{"compound": "Pt2TiLi", "space_group": "P4/mmm, #123", "method": "hybrid DFT (HSE06)", "electronic DOS in a window of about ±0.2 eV centered on the Fermi energy [states/eV per atom]": 0.310, "average v_F [10⁵ m/s]": 7.376}
{"compound": "Y2C electride", "space_group": "R-3m, #166", "system": "applied [11-20]–[0001] shear of +1.12%", "method": "vdW-DF-C09", "electronic DOS in a window of about ±0.2 eV centered on the Fermi energy [states/eV per atom]": 0.926, "average v_F [10⁵ m/s]": 2.255, "E_strained − E_unstrained [meV atom⁻¹]": 0.112, "shearing stress (τ) [GPa]": 0.154}
{"compound": "RuRhNiAg", "space_group": "Cmm2", "system": "on the lattice of RuRhNiCu", "method": "DFT (PBEsol)", "electronic DOS in a window of about ±0.2 eV centered on the Fermi energy [states/eV per atom]": 1.209, "average v_F [10⁵ m/s]": 3.039}
{"compound": "Sc2MnCuC", "space_group": "P4/mmm", "method": "HSE03", "remark": "not the ground state", "electronic DOS in a window of about ±0.2 eV centered on the Fermi energy [states/eV per atom]": 0.327, "DOS spin polarization near E_F [%]": 23.37, "maximum atom-resolved spin moment [μ_B]": 3.129}
{"compound": "CuGe2SeTe2", "space_group": "Imm2, #44", "method": "DFT (LDA)", "electronic DOS in a window of about ±0.2 eV centered on the Fermi energy [states/eV per atom]": 0.479}
{"compound": "PdAl2", "space_group": "Fm-3m", "method": "HISS+SOC", "electronic DOS in a window of about ±0.2 eV centered on the Fermi energy [states/eV per atom]": 0.316, "average v_F [10⁵ m/s]": 12.88}
{"compound": "MoCo4Pt", "space_group": "F-43m", "system": "+2% biaxial strain in the (001) plane", "method": "DFT (r2SCAN)", "remark": "doubtful", "electronic DOS in a window of about ±0.2 eV centered on the Fermi energy [states/eV per atom]": 1.066, "DOS spin polarization near E_F [%]": -46.77, "maximum atom-resolved spin moment [μ_B]": 1.913, "orbital moment of the most magnetic element [μ_B]": 0.067, "E_strained − E_unstrained [meV atom⁻¹]": 8.914, "mean in-plane stress (negative in compression) [GPa]": 6.354}
{"compound": "Sr4CaCd", "space_group": "P4/mmm", "method": "hybrid DFT (HSE06)", "electronic DOS in a window of about ±0.2 eV centered on the Fermi energy [states/eV per atom]": 0.961, "isotropic shear modulus μ (Hill approximation) [GPa]": 7.94, "Young's modulus E in the Hill approximation [GPa]": 20.23, "C11 [GPa]": 27.08, "C12 [GPa]": 7.04, "C13 [GPa]": 12.47}
{"compound": "Rh5Hf", "space_group": "Cmmm, #65", "system": "-1% biaxial strain parallel to (001)", "method": "DFT (PBEsol)", "electronic DOS in a window of about ±0.2 eV centered on the Fermi energy [states/eV per atom]": 1.130, "E_strained − E_unstrained [meV atom⁻¹]": 3.534, "mean in-plane stress (negative in compression) [GPa]": -4.046}
{"compound": "InAu", "space_group": "Pnma, #62", "method": "DFT (PBEsol)", "electronic DOS in a window of about ±0.2 eV centered on the Fermi energy [states/eV per atom]": 0.278}
{"compound": "Ni4FeRu", "space_group": "Pmmm, #47", "method": "DFT (r2SCAN)", "electronic DOS in a window of about ±0.2 eV centered on the Fermi energy [states/eV per atom]": 0.932, "DOS spin polarization near E_F [%]": -18.65, "maximum atom-resolved spin moment [μ_B]": 3.035}
{"compound": "NbTaB3", "space_group": "Amm2, #38", "method": "DFT (PBEsol)", "electronic DOS in a window of about ±0.2 eV centered on the Fermi energy [states/eV per atom]": 0.258}
{"compound": "Nb5C4N", "space_group": "R-3m", "system": "at 5 GPa", "method": "DFT (PBEsol)", "electronic DOS in a window of about ±0.2 eV centered on the Fermi energy [states/eV per atom]": 0.372}
{"compound": "Sn4Pd", "space_group": "Ccce, #68", "method": "AM05", "remark": "doubtful", "electronic DOS in a window of about ±0.2 eV centered on the Fermi energy [states/eV per atom]": 0.419}
{"compound": "AgCo2Ti2", "space_group": "P4/mbm, #127", "system": "using the Hf2Co2Ag cell parameters", "method": "vdW-DF3-opt2", "electronic DOS in a window of about ±0.2 eV centered on the Fermi energy [states/eV per atom]": 1.071}
{"compound": "AlMoO2", "space_group": "R-3m, #166", "system": "at 16 GPa", "method": "mBEEF", "electronic DOS in a window of about ±0.2 eV centered on the Fermi energy [states/eV per atom]": 0.228, "average v_F [10⁵ m/s]": 7.133}
{"compound": "PtLa2As2", "space_group": "P63/mmc, #194", "system": "-1.5% biaxial strain parallel to (0001)", "method": "N12", "electronic DOS in a window of about ±0.2 eV centered on the Fermi energy [states/eV per atom]": 0.273, "E_strained − E_unstrained [meV atom⁻¹]": 6.986, "mean in-plane stress (negative in compression) [GPa]": -2.777}
{"compound": "BiInSe2", "space_group": "P4/mmm, #123", "method": "revTPSS", "remark": "doubtful", "electronic DOS in a window of about ±0.2 eV centered on the Fermi energy [states/eV per atom]": 0.449, "average v_F [10⁵ m/s]": 4.732}
{"compound": "Pt7Ni", "space_group": "Fm-3m", "system": "-2% uniaxial strain along [111]", "method": "DFT (PBEsol)", "electronic DOS in a window of about ±0.2 eV centered on the Fermi energy [states/eV per atom]": 1.639, "DOS spin polarization near E_F [%]": -25.51, "maximum atom-resolved spin moment [μ_B]": 0.894, "E_strained − E_unstrained [meV atom⁻¹]": 4.729, "longitudinal stress in uniaxial tension (+) or compression (−) [GPa]": -5.431}
{"compound": "Bi4La5Sb", "space_group": "Immm, #71", "method": "MS-PBEl", "electronic DOS in a window of about ±0.2 eV centered on the Fermi energy [states/eV per atom]": 0.131}
{"compound": "ZnPt6Re", "space_group": "P4/mmm, #123", "method": "LDA+SOC", "electronic DOS in a window of about ±0.2 eV centered on the Fermi energy [states/eV per atom]": 0.738}
{"compound": "Ni", "space_group": "Fm-3m", "system": "+1.5% uniaxial strain along [111], other dimensions held", "measured": "unstrained Ni (Fm-3m): ordered moment = 0.62 μB (for Ni, neutron scattering)", "method": "vdW-DF-cx", "electronic DOS in a window of about ±0.2 eV centered on the Fermi energy [states/eV per atom]": 1.727, "average v_F [10⁵ m/s]": 2.776, "DOS spin polarization near E_F [%]": -80.18, "maximum atom-resolved spin moment [μ_B]": 0.629, "E_strained − E_unstrained [meV atom⁻¹]": 3.622, "longitudinal stress in uniaxial tension (+) or compression (−) [GPa]": 6.811}
{"compound": "TaPt7", "space_group": "Fm-3m", "system": "on the lattice of TaIr7", "method": "DFT (LDA)", "electronic DOS in a window of about ±0.2 eV centered on the Fermi energy [states/eV per atom]": 0.885}
{"compound": "Sc2GeTe", "space_group": "P3m1, #156", "method": "DFT (PBEsol)", "electronic DOS in a window of about ±0.2 eV centered on the Fermi energy [states/eV per atom]": 0.515}